1. CrNPW (No. 156): r2SCAN (remark: doubtful: it includes the strain energy of another functional's geometry) formation enthalpy -0.22 eV/atom
2. Al2As3Ga2Sb (No. 160), (11-20) surface plane, 8.3 Å thick film: PBE calculated Eg (direct) 1.249 eV
3. GaSSeTl (No. 156), sheet, 3L: PBE+D3(BJ) energy of cleavage 0.35 J/m2
4. HfPtSe4 (No. 164), neutral Pt-site vacancy, supercell of 24 atoms: rev-vdW-DF2 avg. 1NN radial relaxation around the defect (+ outward, − inward) -0.137 Å, largest displacement of a host atom 0.764 Å
5. BFe (No. 63): PET-OMat-S (machine-learned potential) cell volume per atom 8.0 Å^3/atom [experimental value: BFe (Pnma): volume 8.23 Å³/atom (300 K, diffraction)]
6. Ni2PS6Sb (No. 157), Cu substitutional on Ni, 25% Cu-doped: r2SCAN (remark: doubtful: the moment doesn't fit the electron count, so bands are partly filled on this k-mesh) calculated E_gap (HOMO-LUMO) 0.000 eV
7. Al2SSe, sheet: PBE+D3 (remark: doubtful) ionisation energy 5.30 eV
8. Hf3S5Se3Zr (No. 6): r²SCAN+D3(BJ) formation enthalpy -1.76 eV/atom
9. MgO6Sn2Zn (No. 146), neutral Sn-on-Zn antisite, supercell of 40 atoms: PBEsol largest displacement of a host atom 0.240 Å
10. Ge2NiPt (No. 26): r²SCAN+rVV10 average DOS within approximately ±0.2 eV of the Fermi level 0.264 states/eV per atom
11. BiC2V (No. 156), sheet, 2L: LDA (remark: doubtful) work function φ 4.44 eV
12. Co2O6SnTi (No. 146): rigid-ion Morse (force field) transverse elastic wave velocity in the polycrystal 3.402 km s⁻¹, elastic-constant Debye temperature TD 508.5 K
13. Al2InP3 (No. 156), Sn substitutional on In, biaxial ε∥ = -2.4% in (0001) ({111} in cubic indices), 1/4 substitution: PBEsol ΔE_sub 0.96 eV
14. GeHfSi3Ti (No. 8), neutral Si-site vacancy (next to 1 Ge, 1 Si and 4 Ti), 24-atom cell, chemical potentials of the pure elements: BLYP (remark: doubtful: it includes the strain energy of another functional's geometry) formation energy -0.39 eV
15. GeO4Sn (No. 65), neutral Sn-site vacancy, supercell of 24 atoms: PBEsol avg. 1NN radial relaxation around the defect (+ outward, − inward) 0.046 Å, largest displacement of a host atom 0.166 Å
16. Cd2SSeTe2Zn2 (No. 6): PBEsol average distance from Cd to its 4 nearest neighbors 2.687 Å, average distance from Zn to its 4 nearest neighbors 2.530 Å